Calculated properties

Ca2PdCuP2 [P-6m2], neutral O interstitial, 24-atom cell, from the pure elements
functional: r2SCAN+D3(BJ)
E_f: -2.86 eV

InTl2RbBr4 [No. 10], lead incorporated on the thallium sublattice (PbTl) (site 1 of 2), sublattice concentration 1/8
functional: WC
remark: doubtful: it includes the strain energy of another functional's geometry
energy of substitution: 1.40 eV

orthorhombic AgCsCl2
functional: PET-OMat-S (machine-learned potential)
V/N: 31.5 Å³/atom
expt.: volume 29.84 Å³/atom (diffraction)

Ir5TiMg2B2 [No. 127], platinum incorporated on the iridium sublattice (PtIr) (4-fold site), sublattice concentration 1/20
functional: DFT-HSE06
remark: doubtful
energy of substitution: 0.15 eV

PtUGe(100) surface [No. 44], 4.3-Å-thick slab
functional: DFT-r2SCAN
average DOS within approximately ±0.2 eV of the Fermi level: 0.777 states/eV per atom
spin polarisation near the Fermi level: 44.91 %
max. atomic spin moment m_s: 2.692 μB

MgSnAt4 [C2/m]
functional: HSE06+D3
mean interlayer distance: 7.264 Å

Zn3CdS3Te [No. 156], neutral vacancy on the zinc sublattice (VZn) (site 4 of 6), supercell size: 48 atoms, reference: pure elements
functional: MS1
remark: doubtful: it includes the strain energy of another functional's geometry
E_f: 3.08 eV

rutile SnO2 [No. 136], phosphorus incorporated on the oxygen sublattice (PO), doped with 12.5% phosphorus
functional: DFT-PBEsol
total spin moment m_s of the cell: 0.984 μB
max. atomic spin moment m_s: 0.515 μB